Simulation summary

| compound | symmetry | system | functional | remark | result | measured |
|---|---|---|---|---|---|---|
| ZrOs2 | P63/mmc | +2.4% biaxial strain in the (0001) plane | LAK | - | calculated band gap 0.00 eV | unstrained ZrOs2 (C14, P63/mmc): band gap 0 eV (a metal, no gap) |
| Nb3TaCO3 | R3m | - | DFT-PBEsol | - | density of states within about 0.2 eV of the Fermi level 0.442 states/eV per atom | - |
| In4AgNi6Pd | Pmm2 | - | PET-OMat-S (machine-learned potential) | - | formation energy -0.03 eV/atom | - |
| Al2AgNiRu | I4mm | - | WC | doubtful: it includes the strain energy of another functional's geometry | formation energy -0.21 eV/atom | - |
| hexagonal BN | - | +2% biaxial strain parallel to (0001), zero out-of-plane strain | GLLB-SC | - | mean electron effective mass 0.66 m_e | - |
| MoW3S2Se6 | Pm | under uniaxial strain of +1.5% in the [010] direction | HSE06@PBE | - | calculated smallest direct gap 1.623 eV | - |
| AlInN2 | P3m1 | - | DFT-PBE | - | mean electron effective mass 0.14 m_e | - |
| ZrHfCo4Si4 | C2/m | under uniaxial strain of +3% in the [100] direction | MACE-MPA-0 (machine-learned potential) | - | energy relative to the unstrained cell 7.541 meV/atom; uniaxial stress, positive in tension 5.916 GPa | - |
| Fe2BaP2I2 | Immm | ferromagnetic (100) planes stacked antiferromagnetically | DFT-PBE | - | largest spin moment on one atom 1.957 μB | - |
| ZnRbF3 | Pm-3m | - | PET-OMat-S (machine-learned potential) | - | volume 14.7 Å³/atom | ZnRbF3 (P63/mmc): volume 14.50 Å³/atom (diffraction) |
| PbGe3S4 | Pm | - | rev-vdW-DF2 | - | volume 22.2 Å³/atom | - |
| cubic TiBaO3 | - | - | DFT-PBEsol | - | energy relative to the Amm2 structure 5.09 meV/atom | - |